## GaSb
RPBE+D4 results
calculated E_g: 0.28 eV
lab value: band gap = 0.81 eV (zincblende, 4 K)

## ilmenite LiNbO3
PBEsol results
density ρ: 4.458 g cm⁻³
mean nearest-neighbour distance: 1.936 Å
unit-cell edge length a: 5.192 Å
c-axis length: 14.15 Å
average distance from the Li site to its 6 nearest neighbors: 2.184 Å
lab value: a = 5.212, c = 14.356 Å (diffraction); LiNbO3 (R3c): density = 4.65 g/cm³ (congruent composition)

## SnO2 (P6_222)
r2SCAN results
remark: doubtful
harmonic average of the effective mass of holes over crystal directions: 6.462 m_0

## BeCd2ZnSe4 (Pm)
PBE results
density ρ: 5.139 g cm⁻³
mean nearest-neighbour distance: 2.419 Å
unit-cell edge length a: 6.842 Å
unit-cell edge length b: 4.092 Å
c-axis length: 7.098 Å
interaxial angle β in the conventional cell: 90.07 °

## SrAl2TiO6 (R32)
PBEsol results
remark: doubtful
CBM effective mass: 1.50 m_0

## ordered Cd0.5Zn0.5F2, nanosheet, uniaxially strained by +3.6% along a shortest lattice vector, transverse dimensions unchanged
PW91 results
harmonic average of the effective mass of holes over crystal directions: 2.981 m_0

## Pb2TiSnO6 (Pmm2), using the Ba2TiSnO6 cell parameters
GW (G0W0@PBE) results
calculated E_g: 3.14 eV

## In2Mn2N3Cl3 (P-6m2)
PBE results
heat of formation: -0.04 eV per atom

## Hf3VCN3 (I4mm), -1% (001) biaxial strain
PET-OMat-S (machine-learned potential) results
total energy per atom referenced to zero strain: 4.107 meV/atom
avg. in-plane stress (+ = tension): -5.900 GPa

## ordered Ga0.5Al0.5N (P3m1)
GW (G0W0@PBE) results
calculated direct band gap: 4.063 eV

## ordered Sn0.5Si0.5O2 (I4_1md)
PBE results
harmonic average of the effective mass of holes over crystal directions: 1.462 m_0

## Ba4MnO5 (I4/m)
PBE+U results
net magnetic moment μ: 0.00 μB per atom